| Compound | Space group | System | Functional | Remark | Result | observed |
|---|---|---|---|---|---|---|
| orthorhombic Al₄GeO₁₀Si | Amm2 | - | SevenNet-0+D3(BJ) (machine-learned potential) | - | arithmetic mean of the Voigt and Reuss shear moduli 105.3 GPa; Young's modulus E in the Hill approximation 270.5 GPa; Poisson's ratio (Voigt–Reuss–Hill average) 0.284; polycrystalline P-wave velocity 9.390 km s⁻¹; transverse acoustic velocity vT in polycrystalline form 5.156 km s⁻¹; θD from elastic constants 803.5 K | - |
| tetragonal FeGeK₂Te₄ | I4̄2m | uniaxial strain ε = +1% along [001] | SevenNet-l3i5+D3(BJ) (machine-learned potential) | - | lowest Γ-point phonon frequency excluding acoustic modes (imaginary reported as negative) 38.07 cm⁻¹ | - |
| KCaBiI6 | P312 | +1.6% biaxial strain in the (0001) plane | GGA-PBEsol | - | computed band gap Eg 2.76 eV | - |
| monoclinic Al₄N₂PSb | Pm | uniaxial strain ε = +1% along [001] | GGA-PBEsol | - | computed band gap Eg 0.00 eV | - |
| trigonal Co₂GeIn₂ | P3̄m1 | - | SevenNet-0 (machine-learned potential) | - | arithmetic mean of the Voigt and Reuss shear moduli 19.84 GPa; Young's modulus E in the Hill approximation 56.24 GPa; elastic stiffness coefficient c11 130.7 GPa; elastic stiffness coefficient c12 108.3 GPa; elastic stiffness coefficient c13 95.45 GPa; elastic stiffness coefficient c33 156.9 GPa | - |
| TaV5Rh2 | P-4m2 | - | MACE-MPA-0 (machine-learned potential) | - | elastic stiffness coefficient c44 83.85 GPa; Poisson's ratio (Voigt–Reuss–Hill average) 0.316; polycrystalline P-wave velocity 5.811 km s⁻¹; transverse acoustic velocity vT in polycrystalline form 3.017 km s⁻¹; θD from elastic constants 415.1 K | - |
| monoclinic S₂Se₄SnTi₂ | C2 | - | r²SCAN+rVV10 | - | ΔEf -1.03 eV atom⁻¹ | - |
| rhombohedral AgPt | R3̄m | fixed PtPd cell | HSE06 | - | lowest Γ-point phonon frequency excluding acoustic modes (imaginary reported as negative) 94.96 cm⁻¹ | - |
| orthorhombic AgBHg₂S₄ | Pmn2₁ | - | BEEF-vdW | - | cell volume per atom 22.0 Å3/atom | - |
| tetragonal ErP₂Ti₂Zr | I4mm | - | HSE12s | - | computed band gap Eg 0.00 eV | - |
| hexagonal AlTiZn | P6̄m2 | - | SevenNet-l3i5 (machine-learned potential) | - | arithmetic mean of the Voigt and Reuss shear moduli 40.00 GPa; Young's modulus E in the Hill approximation 108.6 GPa; elastic stiffness coefficient c11 195.1 GPa; elastic stiffness coefficient c12 138.2 GPa; elastic stiffness coefficient c13 89.79 GPa; elastic stiffness coefficient c33 149.7 GPa | - |
| LiNbO3-type magnesium metastannate | - | - | PBE0-1/3 | - | computed minimum direct energy gap 5.790 eV | - |
| Nb2Mo3N5 | P-6m2 | - | TM | - | density of states within about 0.2 eV of the Fermi energy 0.390 states/eV per atom | - |
| NbTe2Br2 | P-1 | +4.5% biaxial strain in the (001) plane, other dimensions held | r²SCAN+D3(BJ) | - | mean distance to the closest neighbouring atom 2.780 Å; minimum first-shell distance around Br 2.867 Å; maximum distance from Br to its first-shell neighbors 2.897 Å | - |
| orthorhombic Ga₃NP₂ | Imm2 | - | GGA-PBEsol | - | crystal density 4.706 g/cm³; mean distance to the closest neighbouring atom 2.097 Å; lattice parameter a 3.622 Å; unit-cell parameter b 10.93 Å; c 5.084 Å; average Ga-site bond length (first coordination sphere) 2.017 Å | - |
| LaPtNi | Imma | - | LDA (VWN) | - | density of states within about 0.2 eV of the Fermi energy 0.514 states/eV per atom | - |
| tetragonal Ag₂O₄SiZn | I4̄ | - | HSE06 | - | computed band gap Eg 2.08 eV | - |
| orthorhombic CGe₅ | Imm2 | - | r²SCAN | - | computed band gap Eg 0.00 eV | - |
| orthorhombic Ni₃Rh₂ | Immm | - | HSE06 | doubtful: the cell isn't fully relaxed | computed band gap Eg 0.00 eV | - |
| orthorhombic Al₂GaP₃ | Immm | - | GGA-PBEsol | - | density of states within about 0.2 eV of the Fermi energy 0.426 states/eV per atom; arithmetic mean of the Voigt and Reuss shear moduli 38.45 GPa; Young's modulus E in the Hill approximation 102.7 GPa; Poisson's ratio (Voigt–Reuss–Hill average) 0.336; polycrystalline P-wave velocity 6.485 km s⁻¹; transverse acoustic velocity vT in polycrystalline form 3.222 km s⁻¹ | - |
| orthorhombic MoTaW₂ | Immm | at a pressure of 8 GPa | TM | - | density of states within about 0.2 eV of the Fermi energy 0.378 states/eV per atom; average vF 7.869 10⁵ m/s | - |
| tetragonal AgRh₂Y₃ | P4/mmm | (001) biaxial strain, ε = -1.5% | GGA-PBEsol | doubtful | density of states within about 0.2 eV of the Fermi energy 0.740 states/eV per atom; strain energy per atom 4.385 meV/atom | - |
| rhombohedral potassium lanthanum sulfide | R3̄m | uniaxial strain ε = -1.5% along [11̄00] | SOGGA | without LO-TO splitting | highest optical phonon frequency at Γ 241 cm⁻¹ | - |
| rhombohedral F₆SbSc | R3̄ | - | WC | - | elastic stiffness coefficient c12 4.31 GPa | - |
| Y2SnTe4 | C2/m | - | HSE06 | without LO-TO splitting | highest optical phonon frequency at Γ 181 cm⁻¹ | - |
| cubic Ir₃V | Pm3̄m | - | GGA-PBEsol | - | bulk modulus 357 GPa | - |
| ScPt2Si2 | I4/mmm | - | r²SCAN | - | ΔEf -0.96 eV atom⁻¹ | - |
| tetragonal Ag₂I₄Mg | P4̄2m | - | PET-MAD-S 1.6 (machine-learned potential) | - | ΔEf -0.82 eV atom⁻¹ | - |
| Pb2HgSnTe4 | P4mm | - | r²SCAN | - | crystal density 7.922 g/cm³; mean distance to the closest neighbouring atom 3.147 Å; lattice parameter a 4.511 Å; c 12.81 Å; mean distance between the mercury site and the 6 closest atoms 3.177 Å | - |
| orthorhombic silicon carbide | I2₁2₁2₁ | at a pressure of 5 GPa | r²SCAN | without LO-TO splitting | highest optical phonon frequency at Γ 862 cm⁻¹ | SiC (3C (zinc blende), F-43m) at ambient pressure: highest zone-centre phonon = 797.5 cm⁻¹ (292 K, FTIR reflectance) |
| triclinic Ge₃O₂Se₄ | P1 | +2.4% (010) biaxial strain, out-of-plane dimension fixed | r²SCAN | - | static dielectric constant 10.2 | - |
| cubic NbSi | P2₁3 | - | HSE06 | - | density of states within about 0.2 eV of the Fermi energy 0.303 states/eV per atom | - |